| Crystal | Space group | System | experiment | Theory | Calculated band gap [eV] |
|---|---|---|---|---|---|
| Hf12Ti8Be2Ga5Sb9 | P-62m, hexagonal | - | - | DFT (PBEsol) | 0.00 |
| chalcopyrite magnesium silicon phosphide | - | - | band gap 2.2 eV | GW (G0W0 from r2SCAN) | 2.34 |
| BeTeO4 | I-4, tetragonal | - | - | hybrid DFT (HSE06) | 4.92 |
| SrSc2S4 | Pnma, orthorhombic | - | - | hybrid DFT (HSE06) | 2.29 |
| KYCd2Te4 | P-3m1, trigonal | start: r²SCAN | - | GW (G0W0 from r2SCAN) | 2.37 |
| Ru2Te3Se | P2_1, monoclinic | - | - | hybrid DFT (HSE06) | 0.90 |
| LiAgBi2O4 | Iba2, orthorhombic | - | - | hybrid DFT (HSE06) | 2.23 |
| Sc3Ni3Si | Cmcm, orthorhombic | - | - | DFT (r2SCAN) | 0.00 |
| YMg3Sb5Se6S6 | Cm | - | - | r2SCANh | 2.15 |
| Cs3Rb6Tl3Re12Te29Se | R3, rhombohedral | - | - | hybrid DFT (HSE06) | 1.65 |
| BaCuGe | P6_3/mmc, hexagonal | - | - | DFT (PBEsol) | 0.00 |
| RbBi(CO3)2 | P2_1, monoclinic | - | - | hybrid DFT (HSE06) | 5.53 |
| AgAl3Sb2Te2 | Pmc21 | - | - | hybrid DFT (HSE06) | 1.65 |
| Lu3InO6 | R-3, rhombohedral | - | - | hybrid DFT (HSE06) | 4.91 |
| K4Cu3O2(BO3) | P-4 | - | - | r2SCAN+U | 2.16 |
| Mn3GeO8 | Cmmm, orthorhombic | - | - | hybrid DFT (HSE06) | 2.08 |